Simulation summary

Crystal; Symmetry; lab value; Method; Longitudinal acoustic velocity (polycrystalline average) [km s⁻¹]; Polycrystalline transverse sound velocity [km s⁻¹]; θD^el [K]
YSc2Ag3S6; P31m, no. 157; -; DFT (PBEsol); 4.779; 2.250; 274.5
Fr3YLu2S6; C2/m, no. 12; -; DFT (PBEsol); 3.631; 2.111; 230.0
Ru2Co3; Immm, no. 71; -; DFT (PBEsol); 6.375; 3.556; 519.7
EuGa; C2/m, no. 12; -; DFT (PBEsol); 3.030; 1.646; 189.8
MgCuAgI4; I-4, no. 82; -; GFN1-xTB (tight binding); 2.317; 1.304; 132.3
Nb3V3CoRh; R3, no. 146; -; HSE06 hybrid DFT; 6.521; 3.446; 469.8
KBaHgSb; F-43m; -; PET-OMat-S (machine-learned potential); 2.691; 1.605; 158.8
K2NaAu3C6; C2/m, no. 12; -; DFT (PBEsol); 3.713; 2.024; 241.7
MnAu3; I4/mmm, no. 139; -; DFT (PBEsol); 3.525; 1.434; 190.6
Ni2Pd2Au3In2; Cm, no. 8; -; DFT (PBEsol); 3.963; 1.633; 220.4
Rh3Sn; Pm-3m, no. 221; -; PET-OMAD-S (machine-learned potential); 5.349; 2.767; 375.0
Ga6PAs5; C2, no. 5; -; DFT (PBEsol); 5.063; 2.954; 347.0
BaRu2O8; C2/m, no. 12; -; DFT (PBEsol); 3.055; 1.523; 201.1
Ti2Co3Pt3; R-3m, no. 166; -; DFT (PBEsol); 5.500; 3.085; 432.7
Co2Pt2NiAl5; Amm2, no. 38; -; r2SCAN meta-GGA; 5.677; 3.009; 427.6
Mn2Ag2AlS6; C2/m; -; DFT (PBEsol); 4.397; 1.905; 238.8
SnGe4CSi2; P1, no. 1; -; SevenNet-0 (machine-learned potential); 4.443; 2.094; 257.2
ordered Sn0.25Si0.5Ge0.25Se2; C2, no. 5; -; DFT (PBEsol); 2.753; 1.604; 176.1
NaCl-type SnSe; -; "SnSe (Pnma): transverse speed of sound 1250 m/s (ultrasonic pulse echo); SnSe (orthorhombic distorted rock salt, Pnma): Debye temperature 188 K (300 K); SnSe (α, Pnma): longitudinal speed of sound 2717 m/s"; r2SCAN meta-GGA; 3.985; 2.306; 253.0
Ca2MgMoO6; Fm-3m, no. 225; -; HSE06 hybrid DFT; 7.969; 4.529; 660.4
ceria (CeO2); Fm-3m, no. 225; longitudinal speed of sound 6.357 km/s (cubic fluorite, ceramic, ultrasonic time of flight in Paris-Edinburgh press), transverse speed of sound 3.39 km/s (cubic fluorite, ceramic, ultrasonic time of flight in Paris-Edinburgh press), Debye temperature 455 K (polycrystal, calorimetric, T^3 term of the heat capacity below 10 K); DFT (PBEsol); 6.426; 3.329; 470.6
Zr2Ag2In3Sn; Fmmm, no. 69; -; DFT (PBEsol); 4.384; 2.401; 292.6
Sc3Cu3SeS5; P31m; -; DFT (PBEsol); 5.764; 2.960; 376.6
Sc3RuGa2Al2Zn; Amm2, no. 38; -; DFT (PBEsol); 5.701; 3.135; 403.4
ordered MgHfSb0.5As0.5; Cmcm, no. 63; -; DFT (PBEsol); 4.131; 2.276; 273.2
NaLa2TlSe2S2; P2/m; -; DFT (PBEsol); 3.592; 2.001; 217.4
Al4GaN3As2; P1, no. 1; -; DFT (PBEsol); 7.105; 3.951; 537.3
TiRh2Co; C2/m; -; DFT (PBEsol); 6.445; 3.565; 504.8
In2Ga2B4As5P3; P1, no. 1; -; MACE-MPA-0+D3(BJ) (machine-learned potential); 4.990; 2.560; 326.4
MgScRhZn; F-43m, no. 216; -; MACE-MPA-0 (machine-learned potential); 4.625; 2.280; 296.8
CoCu2Al; R3m; -; DFT (PBEsol); 5.654; 2.891; 423.6
ordered In0.6Al0.4P0.8As0.2; C2, no. 5; -; DFT (PBEsol); 5.360; 2.939; 339.5